According to DFT-r2SCAN, SiC (P3m1) has a m<sub>e</sub>* of 0.35 mₑ. Measurements on SiC (phase not stated) find an electron mass of 0.6 m_e (mean value).

At the DFT-PBEsol level, ScGaN<sub>2</sub> (#123) shows an atomic volume of 10.5 Å3/atom.

At the PET-OMat-S (machine-learned potential) level, In<sub>2</sub>GaPSb<sub>2</sub> (#156) shows a bulk modulus K of 44 GPa.

According to DFT-r2SCAN, MgZn<sub>3</sub>O<sub>4</sub> (#6) (biaxially strained by +1.5% in the (010) plane) has a m<sub>e</sub>* of 0.24 mₑ.

At the AM05 level, Lu<sub>2</sub>CoRu<sub>5</sub>B<sub>4</sub> (#65) (biaxially strained by +2% in the (010) plane) shows a near-Fermi-level density of states (DOS, window half-width ≈ 0.4 eV) of 0.686 states/eV per atom, a strain energy of 12.11 meV atom⁻¹ and a direction-averaged in-plane stress σ<sub>ip</sub> (positive for tension) of 7.219 GPa.

According to PET-OMat-S (machine-learned potential), Li<sub>2</sub>ClBr (#166) has an atomic volume of 19.0 Å3/atom.

At the MACE-MPA-0 (machine-learned potential) level, CsTlI₂ (P4/mmm) shows an atomic volume of 44.5 Å3/atom.

At the DFT-PBEsol level, TlAlPAs (#156) shows a lowest zone-center optical phonon frequency (negative if imaginary) of 46.52 cm-1.

According to LDA+U, PbBi<sub>2</sub>TiO<sub>6</sub> (#146) (remark: without LO-TO splitting) has a highest phonon wavenumber at q = 0 (without LO–TO splitting) of 610 cm-1.

At the BLYP level, CuV<sub>2</sub>O<sub>6</sub> (#12) (remark: doubtful) shows a m<sub>h</sub>* (harmonic average over directions) of 1.990 mₑ.

According to DFT-PBEsol, an atomically thin sheet of CdNiTiTe<sub>4</sub> (under an in-plane biaxial strain of +1%) has a near-Fermi-level density of states (DOS, window half-width ≈ 0.2 eV) of 0.847 states/eV per atom and a largest atomic spin magnetic moment of 0.018 μB.

At the PET-OMat-S (machine-learned potential) level, Pt<sub>4</sub>Pd<sub>2</sub>GeSi<sub>2</sub> (#71) (-1.5% [010] uniaxial strain) shows an atomic volume of 16.1 Å3/atom.

According to DFT (LDA), La2BiAlO6 (C2/m) has a formation energy per atom of -3.07 eV atom⁻¹.

At the GLLB-SC level, ScGe2SbS5 (P3m1) shows a theoretical direct gap E<sub>g</sub>,dir of 1.338 eV.

According to DFT-PBEsol, NiCuAl<sub>2</sub> (#123) (biaxially strained by +2.4% in the (001) plane) has a theoretical band gap of 0.00 eV.

According to DFT-PBE, Fe2IrNi5 (I4/mmm) (at 8 GPa) (remark: doubtful) has a near-Fermi-level density of states (DOS, window half-width ≈ 0.2 eV) of 0.817 states/eV per atom.

At the DFT (LDA) level, CuSbS<sub>2</sub> (#156) shows a lowest zone-center optical phonon frequency (negative if imaginary) of 21.48 cm-1.

At the r2SCAN+rVV10 level, Mo<sub>2</sub>S<sub>3</sub>Te (#44) shows a m<sub>e</sub>* of 0.61 mₑ.

According to SevenNet-l3i5 (machine-learned potential), Ni<sub>2</sub>AsSb (#187) (pressurized to 8 GPa) has an atomic volume of 15.2 Å3/atom.

At the LDA (VWN) level, Sr<sub>2</sub>NiTeO<sub>6</sub> (#87) (remark: not the ground state) shows a largest atomic spin magnetic moment of 1.524 μB.

At the DFT-PBEsol level, SrHfO<sub>3</sub> (#127) shows an atomic volume of 13.5 Å3/atom.

According to DFT-PBE, Rh2O3(II)-type In<sub>2</sub>O<sub>3</sub> has an a-axis lattice constant of 8.087 Å, a unit cell dimension b of 5.593 Å, a lattice parameter c of 5.685 Å, a D<sub>calc</sub> of 7.171 g/cc, an avg. NN distance r<sub>NN</sub> of 2.171 Å and a shortest In nearest-neighbour distance of 2.165 Å. In the lab, it shows a = 7.929, b = 5.482, c = 5.59 Å (powder, on the paper's own axes). In the lab, In2O3 (cubic, Ia-3) shows a density of 7.12 g/cm³.

According to DFT-PBE, CdHgZnTe<sub>3</sub> (#156) has a bulk modulus K of 36 GPa.

According to AM05, TiO<sub>2</sub>-II (#60) has an atomic volume of 10.2 Å3/atom. As measured, TiO2 (P42/mnm) has a volume of 10.39 Å³/atom (diffraction).